DFT results

PBEsol gives RbLaPbF6 in P3 a theoretical band gap of 5.12 eV. HISS predicts that PtSnSeS2 in C2/m has a theoretical band gap of 2.33 eV. In experiments on CaF2 (Fm-3m), the band gap is 12.5 eV. LDA predicts that CaF2 in Fm-3m has a theoretical band gap of 7.27 eV. evGW@r2SCAN predicts that MgY2GeN4 in I-42m has a theoretical band gap of 2.23 eV. Experiment gives BeTe (F-43m) a band gap of 2.8 eV (indirect). HSE06 predicts that BeTe in P42/mnm has a theoretical band gap of 2.69 eV. DD-r2SCANH predicts that Cd2MgZnS2Se2 in Pm has a theoretical band gap of 2.92 eV. As measured, Cd0.5Ca0.5O (alloy, Fm-3m) has an optical gap of 2.83 eV. HSE06 gives CaCdO2 in Pnma a theoretical band gap of 2.04 eV. Measurements on unstrained BaNi2P2 (I4/mmm) find a band gap of 0 eV (a metal, no gap). HSE06 predicts that BaNi2P2 in I4/mmm (+1.2% equibiaxial strain in (001)) has a theoretical band gap of 0.00 eV. PBEsol predicts that BiAlO3 in Cm has a theoretical band gap of 2.00 eV. GW (G₀W₀@r2SCAN) predicts that GeClI in Pnma (in the SnClI lattice) has a theoretical band gap of 3.45 eV. HSE06 gives Co4Nb3V in I4/mmm a theoretical band gap of 0.00 eV. HSE06 gives Zn2LaS3 in P-3m1 a theoretical band gap of 0.00 eV. N12-SX gives ordered Ba0.25Sr0.75O in Pm-3m (under 6 GPa) a theoretical band gap of 3.83 eV. evGW@r2SCAN predicts that BeCd2Te3 in P3m1 has a theoretical band gap of 2.34 eV. Experimentally, unstrained MoP (P-6m2) has a band gap of 0 eV (a metal, no gap). rSCAN predicts that MoP in P-6m2 (-3% biaxial strain in the (11-20) plane) has a theoretical band gap of 0.00 eV. DD-r2SCANH predicts that Ba2SeH2 in Fmmm has a theoretical band gap of 3.67 eV. DD-r2SCANH predicts that Mg4SnSiO8 in F-43m has a theoretical band gap of 6.65 eV. HSE06 predicts that SrGaAs in P3m1 (in the SrGaSb lattice) has a theoretical band gap of 0.80 eV. LDA predicts that MgAg2Cu in I4/mmm (ε_biax = +2.4% in the (110) plane, all other strains zero) has a theoretical band gap of 0.00 eV. HSE06 predicts that ScCuGa2 in R-3m has a theoretical band gap of 0.00 eV. HSE06 predicts that ordered Cd0.5Zn0.5S in P3m1 has a theoretical band gap of 2.32 eV. r2SCAN predicts that Au2ZnIn2Se4S in Cm (remark: doubtful: so small a gap may close between the k-points) has a theoretical band gap of 0.09 eV. HSE06 gives CoPt5Cu6 in P-62m a theoretical band gap of 0.00 eV. HSE06 gives tetragonal Heusler Rh2FeSb a theoretical band gap of 0.00 eV. N12-SX gives ordered Ba0.5Ca0.5Se in R-3m a theoretical band gap of 2.81 eV. HSE06 gives Ru2Al3 in I4/mmm (-4.5% biaxial strain in the (110) plane, other dimensions held) a theoretical band gap of 0.00 eV. HSE06 gives Al3P2As in I-4m2 a theoretical band gap of 2.18 eV. HSE06 predicts that RbIn2ClBr2 in I4/mmm (on the lattice of KIn2ClBr2) has a theoretical band gap of 2.38 eV. PBEsol gives Na2HgCl2Br2 in C2 a theoretical band gap of 2.07 eV. HSE06 gives Nb2Au in P-1 a theoretical band gap of 0.00 eV. r2SCAN gives RbAlPH in P63mc a theoretical band gap of 2.54 eV. vdW-DF3-opt2 gives MgIrGa in I4mm (+2% biaxial strain in the (001) plane) a theoretical band gap of 0.00 eV.